Computed values

r²SCAN predicts that ZnAg2SiSe3S (Pmn21, orthorhombic) has a volume of 23.3 Å³ per atom.
BEEF-vdW predicts that Pd5FeV2 (I4/mmm, tetragonal) has a volume of 14.7 Å³ per atom.
GGA-PBEsol gives ScAuGe (F-43m) (-0.8% uniaxial strain along [111]) a volume of 19.7 Å³ per atom. In experiments on unstrained ScAuGe (P63mc), the volume is 18.34 Å³/atom (diffraction).
rVV10 gives SbP3O4F4 (P1, triclinic) a volume of 16.1 Å³ per atom.
r²SCAN predicts that Co2ZrBSi (I4mm, tetragonal) has a volume of 11.7 Å³ per atom.
LDA predicts that BiCdSbTe (R3m, rhombohedral) has a volume of 37.5 Å³ per atom.
r²SCAN predicts that Zn2Au2La (I4/mmm, tetragonal) (+1% [001] uniaxial strain) has a volume of 20.9 Å³ per atom.
GGA-PBEsol predicts that ZnHg2SnS4 (I-42m, tetragonal) has a volume of 25.1 Å³ per atom.
GGA-PBEsol gives BeHF (I212121) (-2% biaxial strain in the (100) plane) a volume of 10.1 Å³ per atom.
r²SCAN gives LiBaP (P63/mmc) a volume of 25.6 Å³ per atom.
GGA-PBEsol gives ordered Cs0.5K1.5AuBi (Pm, monoclinic) a volume of 36.5 Å³ per atom.
HSE predicts that BaZrO3 (R-3c) (remark: doubtful) has a volume of 14.7 Å³ per atom. Measurements on BaZrO3 (Pm-3m) find a volume of 14.73 Å³/atom (diffraction).
SevenNet-0 (machine-learned potential) predicts that NbNaRb2Se4 (I-42m, tetragonal) has a volume of 33.6 Å³ per atom.
LDA gives LaAg (Pm-3m, cubic) a volume of 25.5 Å³ per atom. In experiments on it, the volume is 26.58 Å³/atom (diffraction).
SevenNet-l3i5+D3(BJ) (machine-learned potential) predicts that Zn2MgF6 (P-31m, trigonal) has a volume of 11.4 Å³ per atom.
HSE gives InNaLi2Cl6 (R3, rhombohedral) (biaxial ε∥ = -2.4%, (10-10) plane) a volume of 21.8 Å³ per atom.
r2SCAN-L predicts that Sr2YLaIr (P4/mmm) has a volume of 39.0 Å³ per atom.
MACE-MPA-0 (machine-learned potential) gives CaGe4O9 (C2, monoclinic) (biaxial ε∥ = -1%, (010) plane) a volume of 12.5 Å³ per atom.
GGA-PBEsol predicts that Eu2Pd4AsP3 (Amm2) has a volume of 17.1 Å³ per atom.
GGA-PBEsol predicts that GaPOSe2S (P1) has a volume of 22.3 Å³ per atom.
GGA-PBEsol gives ScRb2Cl5 (P4/mmm, tetragonal) a volume of 31.8 Å³ per atom.
PET-MAD-S 1.6 (machine-learned potential) predicts that AlGa6La (P4/mmm, tetragonal) has a volume of 19.8 Å³ per atom.
PET-OMAD-S (machine-learned potential) predicts that yttrium monosilicide (P21/m, monoclinic) has a volume of 21.0 Å³ per atom.
PET-OMAD-S+D3(BJ) (machine-learned potential) predicts that BiSb3Te6 (Cm, monoclinic) has a volume of 30.6 Å³ per atom.